Simulation summary

rhombohedral F6NaRu (space group R-3) (+0.5% (0001) biaxial strain) was studied in r2SCANh, where its maximum local spin moment equals 2.250 Bohr magnetons.
Hg2MnZnS2Se2 (space group P1) (+1.5% biaxial strain in the (001) plane) was studied in hybrid DFT (HSE06), where its maximum local spin moment equals 4.472 Bohr magnetons.
tetragonal MnSe4SnTl2 (space group I-42m) was studied in hybrid DFT (HSE06), where its maximum local spin moment equals 4.483 Bohr magnetons.
Within r2SCAN+rVV10, Sr2CoZnO2Se2 (space group P3m1) (-1.5% uniaxial strain along [11-20], other dimensions held) (remark: not the ground state) is found to have a maximum local spin moment of 2.324 Bohr magnetons, a total energy per atom referenced to zero strain of 1.708 meV atom⁻¹ and an axial stress under uniaxial loading (tensile positive) of -1.839 GPa.
Within hybrid DFT (HSE06), orthorhombic F4Fe (space group Cmmm) (uniaxial strain ∥ [100]: +0.75%) (remark: not the ground state) is found to have a maximum local spin moment of 3.332 Bohr magnetons.
triclinic Cl5CrFW (space group P1) was studied in hybrid DFT (HSE06) (remark: not the ground state), where its maximum local spin moment equals 2.533 Bohr magnetons.
Within BEEF-vdW, Ba2V3O9 (space group P21) (+0.5% biaxial strain in the (001) plane) is found to have a maximum local spin moment of 0.937 Bohr magnetons.
Within LDA+U, monoclinic NiO4W (space group P2/c) (-0.75% (010) biaxial strain) (remark: not the ground state) is found to have a maximum local spin moment of 1.772 Bohr magnetons. In the lab, unstrained NiO4W (P2/c) shows an ordered moment of 2.25 μB (single crystal, for Ni, single-crystal neutron diffraction).
tetragonal F2Mn2OSr2Te2 (space group I4/mmm) (-1.5% strain along the [110] axis, no transverse cell relaxation) was studied in EV93, where its maximum local spin moment equals 4.213 Bohr magnetons.
tetragonal Au2Ba2CoO2Se2 (space group I4/mmm) was studied in hybrid DFT (HSE06) (remark: doubtful: it relaxed to a cell whose proportions differ from the given one's by over 8%), where its maximum local spin moment equals 2.663 Bohr magnetons.
rhombohedral Ba2LaO6Ru (space group R-3) (uniaxial strain ∥ [11-20]: -2%) was studied in optB88-vdW (remark: not the ground state), where its maximum local spin moment equals 1.958 Bohr magnetons. Experiment gives unstrained Ba2LaO6Ru (P-1) an ordered moment of 1.96 μB (powder, for Ru, neutron diffraction).
Within hybrid DFT (HSE06), rhombohedral GdO2Sc (space group R-3m) (at a pressure of 4 GPa) is found to have a maximum local spin moment of 6.842 Bohr magnetons.